Simulation summary

orthorhombic ordered Sn0.5Ge0.25Si0.25O2 (Cmm2, No. 35)
functional: PBE
computed direct band gap: 1.241 eV

rhombohedral InAlO3 (R32, No. 155)
functional: HSE06@PBE
computed direct band gap: 4.249 eV

tetragonal BaPbZr2O6 (P4/mmm, No. 123), -1.5% uniaxial strain parallel to [110]
functional: revPBE
computed direct band gap: 3.315 eV

orthorhombic MoO3 (Cmcm, No. 63)
functional: r²SCAN
computed direct band gap: 1.189 eV
experiment: MoO3 (orthorhombic alpha-MoO3, Pnma): smallest direct gap = 3.2 eV (nanostructure, diffuse reflectance spectroscopy)